First-principles data

compound, symmetry, case, expt., functional, net magnetization [μB/atom]
Ba3 Cr5 O14 Sr2, P-3m1, -, -, PBE+U, 0.0
Al2 C2 La3 Mn3, P-4m2, external pressure of 8 GPa, -, DFT-PBEsol, 0.7
Cu1 F4 Ni1, Cmmm, -, -, WC, 0.5
Li1 Mn1 O4 P1, P-42c, -, -, DFT-PBEsol, 0.7
Fe1 La1 Te3, Pm-3m, -, -, DFT-PBE, 0.6
Na6MnCl8, Fm-3m, -, -, PBE0, 0.3
Ag1 Cr1 O6 Si2, C2/c, -, -, DFT-r2SCAN, 0.3
Fe6 Ni1 Pt1, P4/mmm, -, -, DFT-PBEsol, 2.1
Ni, Fm-3m, -, "saturation moment per atom 0.606 μB (fcc, 0 K)", DFT-PBEsol, 0.6
Co3 Rh3 Ta1 W1, P-4m2, -, -, DFT-PBE, 0.1
Mn1 O12 Rb2 W3, R-3m, -, -, DFT-r2SCAN, 0.2
Ag2 Al1 Co1, P3m1, external pressure of 2.5 GPa, -, DFT-r2SCAN, 0.4
Fe1 Ni3, P-6m2, -, "Fe0.25Ni0.75 (Pm-3m): saturation moment per atom 1.22 μB (single crystal, 300 K, atomically ordered, volume magnetization)", WC, 1.1
spinel CuCrTiS4, Imma, -, -, DFT (LDA), 0.4
C2 Fe3 Ru3 Sc2, P-4m2, -, -, revPBE, 0.3
RbFeCl3, P63/mmc, -1% biaxial strain in the (0001) plane, -, DFT-PBEsol, 0.8
Al2 Co1 Ni1, P4/mmm, -, -, LAK, 0.2
B1 Co4 Y1, P6/mmm, ferromagnetic, "B1 Co4 Y1 (P6/mmm): net moment 0.47 μB/atom (with saturation not fully attained at 9 T, at a low temperature, by magnetisation measurements, on a polycrystal)", DFT-PBE, 0.6
Fe1 Ru2 Ta1, Fm-3m, -, -, DFT (LDA), 1.1
Co1 Fe7, Im-3m, uniaxial [110] strain of -3%, -, DFT-PBEsol, 2.3
FePd3Cu3Al, P-4m2, -, -, AM05, 0.5
Co3 Fe4 Ni1, P4/mmm, -, -, DFT-PBE, 2.1
Nb2TiVO8, Cm, +1.5% uniaxial strain along [010], -, DFT-PBEsol, 0.2
Ca1 O5 Sn1 V1, C2/c, -, -, PBE+U, 0.1
L10 NiFe, P4/mmm, -, "Fe0.5Ni0.5 (alloy, Fm-3m): saturation moment per atom 1.65 μB (magnetisation)", RPBE, 1.7
Cr6 O16 Sr4 Ti1, I-43m, -, -, DFT-r2SCAN, 0.6
CaFeSi2O6 hedenbergite, -, -, -, WC, 0.4
Mn2 P1 S6 Sb1, -, "2D form, cell parameters taken from Mn2PAsS6", -, DFT-PBE, 0.4
Al1 Mn1, Pm-3m, cell parameters taken from MnFe, -, DFT-PBEsol, 0.8
B2 AlNi, Pm-3m, on the lattice of AlCu, -, DFT-r2SCAN, 0.0
C1 Ge1 Sn1 Ti1, Pmm2, cell parameters taken from GePbCSn, -, DFT-PBEsol, 0.1
SrV4O10, P-1, -, -, DFT-r2SCAN, 0.1